DFT results

ordered ZnSe₀.₅S₀.₅ (P4̄m2, No. 115) by r2SCAN (remark: doubtful: two programs disagree under PBEsol) → mean lattice thermal conductivity at 300 K 18.15 W/(m K), lattice thermal conductivity across the c axis at 300 K 18.91 W/(m K), lattice thermal conductivity along the c axis at 300 K 16.65 W/(m K), mean lattice thermal conductivity at 300 K with a single isotope of each element 19.14 W/(m K)
MgS₃Zn₂ (P3m1, No. 156), at 1 gigapascals by PET-OMAD-S (machine-learned potential) → mean lattice thermal conductivity at 300 K 17.48 W/(m K), lattice thermal conductivity across the c axis at 300 K 19.22 W/(m K), lattice thermal conductivity along the c axis at 300 K 14.00 W/(m K), mean lattice thermal conductivity at 300 K with a single isotope of each element 18.28 W/(m K)
As₆GaIn₅ (P4̄m2, No. 115) by r2SCAN (remark: doubtful) → mean lattice thermal conductivity at 300 K 16.09 W/(m K), lattice thermal conductivity along the c axis at 300 K 13.38 W/(m K), mean lattice thermal conductivity at 300 K with a single isotope of each element 16.13 W/(m K)
B3 MgTe by PBEsol → mean lattice thermal conductivity at 300 K 11.02 W/(m K), mean lattice thermal conductivity at 300 K with a single isotope of each element 11.37 W/(m K)
half-Heusler AsCoTi, at 12 gigapascals by PET-OMat-S+D3(BJ) (machine-learned potential) → mean lattice thermal conductivity at 300 K 43.62 W/(m K), mean lattice thermal conductivity at 300 K with a single isotope of each element 44.59 W/(m K)
rocksalt SSr (Fm3̄m, No. 225) by PET-OMat-S (machine-learned potential) → mean lattice thermal conductivity at 300 K 10.88 W/(m K), mean lattice thermal conductivity at 300 K with a single isotope of each element 10.95 W/(m K)
fluorite-type SrCl2 (Fm-3m), -1.2% biaxial strain in the (111) plane by PET-OMat-S+D3(BJ) (machine-learned potential) → mean lattice thermal conductivity at 300 K 2.866 W/(m K), lattice thermal conductivity across the c axis at 300 K 2.916 W/(m K), lattice thermal conductivity along the c axis at 300 K 2.765 W/(m K), mean lattice thermal conductivity at 300 K with a single isotope of each element 2.886 W/(m K) [experimental value: unstrained SrCl2 (Fm-3m): thermal conductivity 2.3 W/(m K) (300 K), thermal conductivity 2.2074 W/(m K) (ceramic, 299.01 K, hot pressed with 3 vol% TiO2, corrected for TiO2 and radiation, radial heat flow)]
MgMoN₂ (P6₃/mmc, No. 194), -0.8% axial strain in the [112̄0] direction by PET-OMat-S+D3(BJ) (machine-learned potential) → mean lattice thermal conductivity at 300 K 65.14 W/(m K), lattice thermal conductivity across the c axis at 300 K 81.82 W/(m K), lattice thermal conductivity along the c axis at 300 K 31.78 W/(m K), mean lattice thermal conductivity at 300 K with a single isotope of each element 82.40 W/(m K)
zincblende BeSe, (001) in-plane biaxial strain of -1.5% by PBEsol → mean lattice thermal conductivity at 300 K 116.1 W/(m K), lattice thermal conductivity across the c axis at 300 K 115.3 W/(m K), lattice thermal conductivity along the c axis at 300 K 117.7 W/(m K), mean lattice thermal conductivity at 300 K with a single isotope of each element 282.7 W/(m K)
cubic Na₂S by PET-OMat-S (machine-learned potential) → mean lattice thermal conductivity at 300 K 4.527 W/(m K), mean lattice thermal conductivity at 300 K with a single isotope of each element 4.536 W/(m K)
4H-SnS2 (P63mc), at 2 GPa by PET-OMAD-S+D3(BJ) (machine-learned potential) → mean lattice thermal conductivity at 300 K 11.35 W/(m K), lattice thermal conductivity across the c axis at 300 K 15.02 W/(m K), lattice thermal conductivity along the c axis at 300 K 3.995 W/(m K), mean lattice thermal conductivity at 300 K with a single isotope of each element 11.76 W/(m K) [experimental value: SnS2 (P-3m1): thermal conductivity 3.45 W/(m K) (nanostructure, 16 nm, in the basal plane, 295 K, microfabricated thermoelectric measurement platform)]
hexagonal LiO (P6₃/mmc, No. 194), (101̄0) in-plane biaxial strain of -0.8% by PET-MAD-S 1.6 (machine-learned potential) → mean lattice thermal conductivity at 300 K 8.099 W/(m K), lattice thermal conductivity across the c axis at 300 K 8.830 W/(m K), lattice thermal conductivity along the c axis at 300 K 6.636 W/(m K), mean lattice thermal conductivity at 300 K with a single isotope of each element 8.205 W/(m K)
K₂Nb₃O₉Rb (P3m1, No. 156) by PET-MAD-S 1.6 (machine-learned potential) → mean lattice thermal conductivity at 300 K 6.047 W/(m K), lattice thermal conductivity across the c axis at 300 K 6.391 W/(m K), lattice thermal conductivity along the c axis at 300 K 5.358 W/(m K), mean lattice thermal conductivity at 300 K with a single isotope of each element 6.069 W/(m K)
ordered AlP₀.₅Sb₀.₅ (Pmc2₁, No. 26), (001) in-plane biaxial strain of -1% by PET-OMat-S+D3(BJ) (machine-learned potential) → mean lattice thermal conductivity at 300 K 23.29 W/(m K), mean lattice thermal conductivity at 300 K with a single isotope of each element 23.59 W/(m K)
ordered Ga₀.₂₅Al₀.₇₅As (P4̄3m, No. 215) by PET-OMat-S+D3(BJ) (machine-learned potential) → mean lattice thermal conductivity at 300 K 42.29 W/(m K), mean lattice thermal conductivity at 300 K with a single isotope of each element 42.75 W/(m K)
Bi₂CaMg₂ (P3̄m1, No. 164), at 0.5 gigapascals by PET-OMAD-S+D3(BJ) (machine-learned potential) → mean lattice thermal conductivity at 300 K 5.059 W/(m K), lattice thermal conductivity across the c axis at 300 K 4.866 W/(m K), lattice thermal conductivity along the c axis at 300 K 5.445 W/(m K), mean lattice thermal conductivity at 300 K with a single isotope of each element 5.077 W/(m K) [experimental value: Bi2CaMg2 (P-3m1) at ambient pressure: thermal conductivity 2.9 W/(m K) (polycrystal, 302 K, less the electrons' part)]
zincblende MgSe (F4̄3m, No. 216) by PBEsol → mean lattice thermal conductivity at 300 K 18.40 W/(m K), mean lattice thermal conductivity at 300 K with a single isotope of each element 19.68 W/(m K)
Ruddlesden-Popper Ba2SnO4 (I4/mmm) by r2SCAN → mean lattice thermal conductivity at 300 K 5.997 W/(m K), lattice thermal conductivity across the c axis at 300 K 6.608 W/(m K), lattice thermal conductivity along the c axis at 300 K 4.777 W/(m K), mean lattice thermal conductivity at 300 K with a single isotope of each element 6.029 W/(m K)
BiO₈V₂Y (I4̄m2, No. 119) by r2SCAN → mean lattice thermal conductivity at 300 K 3.620 W/(m K), lattice thermal conductivity across the c axis at 300 K 3.231 W/(m K), lattice thermal conductivity along the c axis at 300 K 4.401 W/(m K), mean lattice thermal conductivity at 300 K with a single isotope of each element 3.622 W/(m K)
InGaAl3N5 (R3m), +3% biaxial strain in the (0001) plane by PET-OMAD-S (machine-learned potential) → mean lattice thermal conductivity at 300 K 56.56 W/(m K), lattice thermal conductivity across the c axis at 300 K 72.60 W/(m K), mean lattice thermal conductivity at 300 K with a single isotope of each element 57.67 W/(m K)
α-SSn (Pnma, No. 62), (100) in-plane biaxial strain of +1% by PET-OMAD-S (machine-learned potential) (remark: doubtful: it relaxed to a cell whose proportions differ from the given one's by over 8%) → mean lattice thermal conductivity at 300 K 1.704 W/(m K), mean lattice thermal conductivity at 300 K with a single isotope of each element 1.723 W/(m K) [experimental value: unstrained SSn (Pnma): thermal conductivity 1.23 W/(m K) (polycrystal, 295 K, less the electrons' part, laser flash)]
Cd₃Mg₃S₄Te₂ (P3m1, No. 156) by r2SCAN (remark: doubtful) → mean lattice thermal conductivity at 300 K 5.782 W/(m K), lattice thermal conductivity along the c axis at 300 K 3.822 W/(m K), mean lattice thermal conductivity at 300 K with a single isotope of each element 5.947 W/(m K)
BIn₂P₃ (I4̄m2, No. 119), +3% axial strain in the [001] direction by PET-OMAD-S (machine-learned potential) → mean lattice thermal conductivity at 300 K 14.47 W/(m K), lattice thermal conductivity across the c axis at 300 K 16.73 W/(m K), mean lattice thermal conductivity at 300 K with a single isotope of each element 14.57 W/(m K)
AlGaInSb₃ (Imm2, No. 44) by PET-OMAD-S+D3(BJ) (machine-learned potential) → mean lattice thermal conductivity at 300 K 9.735 W/(m K), mean lattice thermal conductivity at 300 K with a single isotope of each element 9.805 W/(m K)
AgCuIn₂S₄ (I4̄, No. 82) by PET-OMAD-S (machine-learned potential) → mean lattice thermal conductivity at 300 K 2.268 W/(m K), lattice thermal conductivity across the c axis at 300 K 2.292 W/(m K), lattice thermal conductivity along the c axis at 300 K 2.219 W/(m K), mean lattice thermal conductivity at 300 K with a single isotope of each element 2.273 W/(m K)
rocksalt GaN by PBEsol (remark: doubtful: two programs disagree under PBEsol) → mean lattice thermal conductivity at 300 K 9.019 W/(m K), mean lattice thermal conductivity at 300 K with a single isotope of each element 9.066 W/(m K) [experimental value: GaN (wurtzite, P63mc): thermal conductivity 2 W/(cm K)]
O₈TaVY₂ (I4̄m2, No. 119) by r2SCAN → mean lattice thermal conductivity at 300 K 4.006 W/(m K), lattice thermal conductivity across the c axis at 300 K 3.800 W/(m K), lattice thermal conductivity along the c axis at 300 K 4.418 W/(m K), mean lattice thermal conductivity at 300 K with a single isotope of each element 4.008 W/(m K)
magnesite (MgCO3) (R-3c), +1.5% biaxial strain in the (0001) plane by PET-OMat-S (machine-learned potential) → mean lattice thermal conductivity at 300 K 12.26 W/(m K), lattice thermal conductivity across the c axis at 300 K 12.71 W/(m K), lattice thermal conductivity along the c axis at 300 K 11.36 W/(m K), mean lattice thermal conductivity at 300 K with a single isotope of each element 12.57 W/(m K) [experimental value: unstrained MgCO3 (magnesite, R-3c): thermal conductivity 5.83 W/(m K) (polycrystal, 298 K, average over crystal orientations), thermal conductivity 5.83 W/(m K) (polycrystal, 298 K)]
Ag₃Te₄V (P4̄3m, No. 215) by r2SCAN (remark: doubtful) → mean lattice thermal conductivity at 300 K 1.905 W/(m K), mean lattice thermal conductivity at 300 K with a single isotope of each element 1.914 W/(m K)
AlN (F-43m) by PET-MAD-S 1.6 (machine-learned potential) → mean lattice thermal conductivity at 300 K 282.1 W/(m K), mean lattice thermal conductivity at 300 K with a single isotope of each element 282.6 W/(m K) [experimental value: AlN (P63mc): thermal conductivity 170 W/(m K) (packaging material)]
ordered MgS₀.₅Se₀.₅ (R3̄m, No. 166) by r2SCAN (remark: doubtful) → mean lattice thermal conductivity at 300 K 5.488 W/(m K), lattice thermal conductivity across the c axis at 300 K 5.473 W/(m K), lattice thermal conductivity along the c axis at 300 K 5.519 W/(m K), mean lattice thermal conductivity at 300 K with a single isotope of each element 5.654 W/(m K)
GePbSeTe (R3m, No. 160) by PBEsol (remark: doubtful) → mean lattice thermal conductivity at 300 K 1.104 W/(m K), lattice thermal conductivity across the c axis at 300 K 1.161 W/(m K), lattice thermal conductivity along the c axis at 300 K 0.991 W/(m K), mean lattice thermal conductivity at 300 K with a single isotope of each element 1.110 W/(m K)